ScGeBi3Se7 (P3m1, no. 156), +5.4% shear, axes [0001] and [11-20]; GW (G₀W₀@PBE); calculated minimum vertical band gap: 0.923 eV
rutile SnO2 (P42/mnm), +2.4% biaxial strain in the (110) plane, other dimensions held; HSEsol; calculated minimum vertical band gap: 2.075 eV; vs experiment: unstrained SnO2 (tetragonal, P42/mnm): band gap = 3.6 eV
Cs3Cl2Br (Immm, no. 71), -2.4% [100] uniaxial strain; HSE06; calculated minimum vertical band gap: 5.825 eV
anatase titania (I4_1/amd, no. 141), initial symmetry C2/c; r²SCAN; calculated minimum vertical band gap: 2.877 eV; vs experiment: smallest direct gap = 3.5 eV (anatase)
Mg2Cd2CaZnSe6 (Cm, no. 8); HSE06@PBE; calculated minimum vertical band gap: 2.356 eV
cadmium orthostannate (Imma, no. 74), in the Zn2SnO4 lattice; rVV10; calculated minimum vertical band gap: 0.773 eV
Ga3AlP2As2 (Cm, no. 8); PBE; calculated minimum vertical band gap: 1.036 eV
PbO, sheet, +0.5% uniaxial strain along a shortest lattice vector; PBE0@PBE; calculated minimum vertical band gap: 4.668 eV
InGaP2 (R3m, no. 160), in the InGaAs2 lattice; r²SCAN; calculated minimum vertical band gap: 0.502 eV; vs experiment: unstrained Ga0.5In0.5P (CuPt-ordered, R3m): band gap = 1.85 eV (298 K, ordered alloy, smallest gap observed)
BiSbSe3 (Cm, no. 8); HSE06 (remark: doubtful: the step to a band edge, which was taken from another method's bands, may not hold here); calculated minimum vertical band gap: 0.549 eV
wurtzite InP (P63mc); B3PW91; calculated minimum vertical band gap: 1.481 eV; vs experiment: InP (P63mc): band gap = 1.42 eV (nanostructure, 300 K, photoluminescence)
Si (C2/m); B3LYP; calculated minimum vertical band gap: 1.776 eV; vs experiment: Si (diamond, Fd-3m): smallest direct gap = 3.3 eV (300 K)
SiGe3O8 (Immm, no. 71), (001) biaxial strain, ε = +3%; HSE06@PBE; calculated minimum vertical band gap: 3.330 eV
InAlPAs (P3m1, no. 156), (0001) in-plane biaxial strain of -2.4%, no out-of-plane cell relaxation; HSE06@PBE; calculated minimum vertical band gap: 1.411 eV
Ga2Al2P3As (Amm2, no. 38), +2.4% [010] uniaxial strain; HSE06@PBE; calculated minimum vertical band gap: 2.065 eV
zinc tungsten oxide (F-43m, no. 216); r²SCAN; calculated minimum vertical band gap: 5.494 eV
Al2SSe2 (P3m1, no. 156), at 3 gigapascals; B3PW91; calculated minimum vertical band gap: 2.359 eV
CaCd2As2 (P-3m1, no. 164), (0001) biaxial strain, ε = -1%; HSE06@PBE; calculated minimum vertical band gap: 0.842 eV
K4Cl3Br (Pmmm, no. 47), (010) biaxial strain, ε = +1.2%; LAK; calculated minimum vertical band gap: 5.763 eV
Sn4S5Se3 (R3m, no. 160), (0001) biaxial strain, ε = -1.6%; HSE06@PBE; calculated minimum vertical band gap: 1.047 eV; vs experiment: unstrained SnS1.25Se0.75 (alloy, P-3m1): optical gap = 1.71 eV (300 K, piezoreflectance)
MgZnSSe (R3m), on the lattice of MgCdSSe; PBEsol; calculated minimum vertical band gap: 0.931 eV
beta-trisilicon tetranitride, (0001) biaxial strain, ε = +3.6%; PBE+D3(BJ); calculated minimum vertical band gap: 4.054 eV; vs experiment: unstrained Si3N4 (Fd-3m): band gap = 4.85 eV (powder, soft X-ray emission and absorption)
ScGaAlN3 (Imm2, no. 44); r2SCAN+rVV10; calculated minimum vertical band gap: 2.507 eV
ScAlN2 (C2/m, no. 12); GW (G₀W₀@PBE); calculated minimum vertical band gap: 2.992 eV
BaSrZrSnO6 (F-43m), +0.8% biaxial strain in the (001) plane; HSE06@PBE; calculated minimum vertical band gap: 6.029 eV
CaH4ZnO4, sheet, +0.5% biaxial strain in its plane; HSE06@PBE; calculated minimum vertical band gap: 4.727 eV
W4S5Se3 (Cm, no. 8), (100) biaxial strain, ε = +2%; PBE+D3(BJ); calculated minimum vertical band gap: 1.361 eV
HfSnO4 (R-3m, no. 166), in the HfTiO4 lattice; PBE; calculated minimum vertical band gap: 2.912 eV
rock-salt calcia (Fm-3m, no. 225), at 9 gigapascals; TPSS; calculated minimum vertical band gap: 4.081 eV; vs experiment: CaO (Fm-3m) at ambient pressure: smallest direct gap = 7.08 eV (assigned to Γ though others put the least direct gap at X, at an unstated temperature)
lithium indate (I4_1/amd, no. 141), (001) biaxial strain, ε = +1.2%; GLLB-SC; calculated minimum vertical band gap: 4.211 eV
wurtzite gallium(III) phosphide (P6_3mc, no. 186), (0001) biaxial strain, ε = -1.5%; HSE06@PBE; calculated minimum vertical band gap: 2.309 eV; vs experiment: GaP (P63mc): band gap = 2.19 eV (nanostructure, film, 10 K, photoluminescence excitation)
PbSi9 (I-4), +3.6% shear strain between [110] and [001]; HSE06@PBE; calculated minimum vertical band gap: 1.508 eV